Sn3ZnO4 [C2/m] was studied in rev-vdW-DF2, where its ⟨d_NN⟩ (Zn site, 2-fold coordination) equals 2.102 Å. Within DFT-PBE, FePb2 [P4_2/mnm, No. 136] (remark: doubtful) is found to have a mean atomic volume of 25 Å³ per atom. When NbN (P63/mmc) at ambient pressure is measured, the volume is 10.55 Å³/atom (diffraction). δ′-niobium nitride [P6_3/mmc, No. 194] (at p = 5 GPa) was studied in PET-OMAD-S (machine-learned potential), where its mean atomic volume equals 10 Å³ per atom. Experiment gives InP (cubic, F-43m) a bulk modulus of 71 GPa. Within DFT-PBEsol, wurtzite InP [P63mc] is found to have a bulk modulus K of 66 GPa.